Calculated properties

[r²SCAN] tetragonal Rh2CoHf (P4/mmm): perceptual lightness L* = 77, a* value = -1, yellowness (b*) = -5, CIELAB chroma C* = 5
[r²SCAN] BaCaPdAg (R3m): wavelength of the reflectance dip = 510 nm, dip reflectivity R_dip = 43 %
[r2SCAN+rVV10] triclinic YPSe3S (P-1): V/N = 26.1 A^3/atom
[r²SCAN] Zr3CoGa5 (P-62m): N(E_F) = 0.36 per eV per atom
[r²SCAN] La2RuGa (P21/m), 99Ru Mössbauer spectrum: Ru isomer shift δ (vs. Ru metal) = -0.03 mm/s, Ru quadrupole coupling constant = -0.68 mm/s, main component V_zz of the EFG tensor at Ru = -8.84 ×10²¹ V/m², Ru quadrupolar asymmetry parameter η_Q = 0.73
[GW (G0W0@r2SCAN)] paratellurite (TeO2): computed smallest direct gap = 4.66 eV, quasi-particle pole strength at the valence band top = 0.77, QP renormalization factor Z_CBM = 0.81, computed energy gap including spin-orbit interaction = 4.50 eV, computed minimum direct band gap with spin-orbit coupling = 4.57 eV; vs experiment: smallest direct gap = 3.79 eV (alpha-TeO2 (paratellurite), powder, diffuse reflectance spectroscopy), optical gap = 3.75 eV (α)
[r2SCAN + spin-orbit coupling] tetragonal AlIn2P3 (I-4m2): r²SCAN bandgap including SOC = 1.75 eV
[r²SCAN] orthorhombic CrNbHf (Imma): ρλ figure of merit along the worst transport axis = 26.6 ×10⁻¹⁶ Ω m²
[r2SCAN+rVV10] monoclinic Sc2CeNa2Se6 (C2/m): splitting of the top two valence bands = 0.00 eV
[r²SCAN] RhIr5B4 (C2/m): ε_2 at 3 eV excluding the intraband (Drude) term = 14, ε_2 at 5 eV excluding the intraband (Drude) term = 10
[r²SCAN] TaMoNi6 (Pmm2): E_f = -0.20 eV atom⁻¹
[r²SCAN] Ta3B2S (P63/mmc): 5d-projected local density of states at the Fermi level per eV per tantalum atom = 0.39, 2p-projected local density of states at the Fermi level per eV per boron atom = 0.073, 3p-projected local density of states at the Fermi level per eV per sulfur atom = 0.072
[r2SCAN shifted to the HSE06 gap] triclinic NbTiBiO6 (P1): long-wavelength refractive index = 2.27, high-frequency relative permittivity = 5.17, refractive index at 589 nm = 2.36, static electronic birefringence = 0.085, optical birefringence at 589 nm = 0.094, V-number = 20
[r²SCAN] La3Co2 (R-3c): ε_2 at 0.5 eV excluding the intraband (Drude) term = 53, ε_2 at 0.75 eV excluding the intraband (Drude) term = 41, ε_2 at 1 eV excluding the intraband (Drude) term = 42, ε_2 at 1.25 eV excluding the intraband (Drude) term = 39, ε_2 at 1.5 eV excluding the intraband (Drude) term = 30, ε_2 at 2 eV excluding the intraband (Drude) term = 25
[r²SCAN] La5Sc4Si4 (I4/m): lanthanum 5d occupation number per atom = 2.2, band center ε_5d − E_F of occupied La states = -1.47 eV, lanthanum 4f occupation number per atom = 0.1, band center ε_4f − E_F of occupied La states = -1.11 eV, scandium 3d occupation number per atom = 1.7, band center ε_3d − E_F of occupied Sc states = -1.17 eV
[r2SCAN+rVV10] monoclinic NiPS3 (C2/m): rigidity modulus = 25.7 GPa, Young's modulus E = 63.7 GPa, Poisson ratio = 0.24, calculated density = 3.33 g/cm³, bulk modulus = 30.0 GPa, A^U = 6.3